Calculated properties

Ga5As4Sb [R3m], [0001] axis strained uniaxially by +1.2%
functional: PET-OMat-S (machine-learned potential)
V/N: 25.2 Å^3/atom

In2CO [P-6m2]
functional: DFT (PBE)
V/N: 15.9 Å^3/atom

rock-salt GaN [Fm-3m]
functional: WC
V/N: 9.6 Å^3/atom
expt.: GaN (P63mc): volume = 11.52 Å³/atom (diffraction)

Zn3MgO4 [Amm2]
functional: DFT (PBE)
V/N: 12.9 Å^3/atom

NbNa2NO6 [R32], P = 2.5 GPa
functional: SevenNet-l3i5 (machine-learned potential)
V/N: 13.8 Å^3/atom

Al2YLaO6 [I-42m], P = 12 GPa
functional: DFT (PBEsol)
V/N: 9.9 Å^3/atom

ThCr2Si2-type KNi2Se2 [I4/mmm]
functional: DFT (PBE)
V/N: 20.6 Å^3/atom
expt.: volume = 20.49 Å³/atom (diffraction)

Mo4SSe7 [P3m1], -0.5% biaxial strain in the (0001) plane
functional: PET-OMat-S+D3(BJ) (machine-learned potential)
V/N: 19.3 Å^3/atom

NbTaN2 [Pmm2]
functional: DFT-LDA
V/N: 10.5 Å^3/atom

Re2N3F3 [C2], [001] axis strained uniaxially by +1.5%
functional: DFT (PBEsol)
V/N: 12.7 Å^3/atom

Ge2HfTiO6 [I4mm], P = 6 GPa
functional: DFT (PBEsol)
V/N: 12.1 Å^3/atom

W2MoO9 [P-3m1], +1.2% biaxial strain in the (11-20) plane
functional: PET-OMat-S (machine-learned potential)
V/N: 14.4 Å^3/atom

YIn3O6 [R3]
functional: SevenNet-0 (machine-learned potential)
V/N: 13.7 Å^3/atom

beta-beryllium oxide, under biaxial strain of +2% in the (001) plane
functional: PBEsol+D3
V/N: 7.3 Å^3/atom
expt.: unstrained BeO (P42/mnm): volume = 6.97 Å³/atom (diffraction)

ReMoS2Se2 [P-6m2]
functional: r2SCAN+D3(BJ)
V/N: 18.7 Å^3/atom

Li2Mg [Fd-3m], under biaxial strain of -1% in the (001) plane
functional: SevenNet-0 (machine-learned potential)
V/N: 19.5 Å^3/atom

NbP (niobium phosphide) [I41md]
functional: PBE+D3(BJ)-ATM
V/N: 15.6 Å^3/atom

HfTiO4 [Pmn21], -1.5% uniaxial strain along [010]
functional: DFT (PBEsol)
V/N: 18.5 Å^3/atom

AlGaInAs3 [Imm2]
functional: DFT (PBEsol)
V/N: 24.5 Å^3/atom

rock-salt titanium carbide
functional: DFT (PBE)
V/N: 10.1 Å^3/atom
expt.: volume = 10.13 Å³/atom (diffraction)

HfNb2TaC3 [R3m]
functional: DFT (PBE)
V/N: 12.9 Å^3/atom

W2Nb2Se7Te [Cm], under biaxial strain of -3% in the (100) plane
functional: DFT-LDA
V/N: 20.0 Å^3/atom

InMo3Se3 [P63/m], [11-20] axis strained uniaxially by +3%
functional: DFT (PBE)
V/N: 23.3 Å^3/atom

LiGaAsCl [I212121]
functional: PET-MAD-S 1.6 (machine-learned potential)
V/N: 22.7 Å^3/atom

Al2VF9 [Cmcm]
functional: PBE+U
V/N: 13.8 Å^3/atom

L12 Co3Ta [Pm-3m], under biaxial strain of -3% in the (111) plane
functional: CHGNet 0.3.0 (machine-learned potential)
V/N: 11.8 Å^3/atom
expt.: unstrained Co3Ta (Pm-3m): volume = 12.36 Å³/atom (diffraction)

A15 triniobium aluminide [Pm-3n], under biaxial strain of -0.5% in the (110) plane
functional: PET-OMat-S (machine-learned potential)
V/N: 17.6 Å^3/atom

Cd2Zn2S3Te [Pmmm]
functional: DFT-LDA
V/N: 19.4 Å^3/atom

ZrTaTi2Si4 [Pmm2]
functional: revTPSS
remark: doubtful
V/N: 15.4 Å^3/atom

CdPdHf4 [C2/m], [010] axis strained uniaxially by -1%
functional: DFT (PBE)
V/N: 20.7 Å^3/atom

double perovskite strontium nickel tungstate [I4/m]
functional: DFT-LDA
V/N: 11.7 Å^3/atom
expt.: volume = 12.22 Å³/atom (diffraction)

TiBi2PbO6 [R32], P = 6 GPa
functional: r2SCAN meta-GGA
V/N: 15.3 Å^3/atom